Computed values

Calculations on TiGe [Pnma] with r2SCAN yield a ΔH_f of -0.63 eV per atom. With r2SCAN, we obtain for Mg4Te3Se [P-4m2] a ΔH_f of -1.15 eV per atom. Calculations on Os2ThGe2 [I4/mmm] with r2SCAN yield a ΔH_f of -0.49 eV per atom. With r2SCAN, we obtain for ordered MgTe0.2S0.8 [I4/mmm] a ΔH_f of -1.46 eV per atom. With r2SCAN+rVV10, we obtain for rock-salt terbium monotelluride a ΔH_f of -1.56 eV per atom. In experiments on it, the formation enthalpy is -340 kJ/mol, or -1.762 eV/atom (powder, 298 K, EMF of concentration cells). With r2SCAN, we obtain for MgCu2SiSeS3 [Pmn2_1] a ΔH_f of -0.79 eV per atom. Calculations on alumina (Al2O3) [Cc] with r2SCAN yield a ΔH_f of -3.11 eV per atom. Experimentally, Al2O3 (phase not stated) has a formation enthalpy of -1676 kJ/mol (298.15 K). With r2SCAN, we obtain for AlHf4C3 [P6_3/mmc] a ΔH_f of -0.95 eV per atom. Calculations on HfAg2S3 [Cmce] with r2SCAN yield a ΔH_f of -0.96 eV per atom. With r2SCAN, we obtain for Ga4Ti2Dy [I4/mmm] a ΔH_f of -0.61 eV per atom. With r2SCAN, we obtain for Nb8Ni2O15 [C2/c] a ΔH_f of -2.30 eV per atom. Calculations on SnIn2Se [I-42d] with r2SCAN+rVV10 yield a ΔH_f of -0.28 eV per atom. Calculations on NaSi2N3 [Cmc21] with r2SCAN+rVV10 yield a ΔH_f of -1.27 eV per atom. Calculations on Sn3CuHf5 [P6_3/mcm] with PBEsol yield a ΔH_f of -0.44 eV per atom. Calculations on GdFeO3-type VYO3 with r2SCAN+U yield a ΔH_f of -3.29 eV per atom. With r2SCAN, we obtain for half-Heusler PdYSb a ΔH_f of -1.24 eV per atom. With optB86b-vdW, we obtain for ZnBa2 [I4/mmm] a ΔH_f of -0.17 eV per atom. Calculations on ZrPtSn [F-43m] with HSE06 yield a ΔH_f of -1.22 eV per atom. Calculations on NiAuSn [Pnma] with r2SCAN+rVV10 yield a ΔH_f of -0.16 eV per atom. With r2SCAN, we obtain for calcium monophosphide (CaP) [P-62m] a ΔH_f of -1.28 eV per atom. Calculations on ZnK2SiTe4 [C2/c] with r2SCAN yield a ΔH_f of -0.74 eV per atom. Calculations on Fe3Ti5 [P4/mmm] with r2SCAN yield a ΔH_f of -0.12 eV per atom. Calculations on CrCeGe3 [P6_3/mmc] with r2SCAN yield a ΔH_f of -0.47 eV per atom. With r2SCAN, we obtain for Rh2TbGe2 [I4/mmm] a ΔH_f of -0.97 eV per atom. With r2SCAN+rVV10, we obtain for bismuth scandate (BiScO3) [R3c] a ΔH_f of -2.61 eV per atom. With r2SCAN, we obtain for magnesium zirconate (MgZrO3) [R-3] a ΔH_f of -3.36 eV per atom. With r2SCAN, we obtain for Al2NiMn [P4/mmm] a ΔH_f of -0.49 eV per atom. With r2SCAN+U, we obtain for WMnYNaO6 [P2_1] a ΔH_f of -2.70 eV per atom. Calculations on hafnium silicate (HfSiO4) [I4_1/amd] with r2SCAN+U yield a ΔH_f of -3.55 eV per atom. Experiment gives it a formation enthalpy of -2050.6 kJ/mol (hafnon (zircon structure), 298 K, drop solution calorimetry). With r2SCAN+U, we obtain for MoO5P [Cc] a ΔH_f of -2.25 eV per atom. Calculations on CeB2C [R-3m] (no spin) with r2SCAN yield a ΔH_f of -0.60 eV per atom. Calculations on zirconium selenite (Zr(SeO3)2) [P2_1/c] with r2SCAN yield a ΔH_f of -1.77 eV per atom. In experiments on Zr(SeO3)2 (phase not stated), the formation enthalpy is -1609.5 kJ/mol (298.15 K, HF solution calorimetry).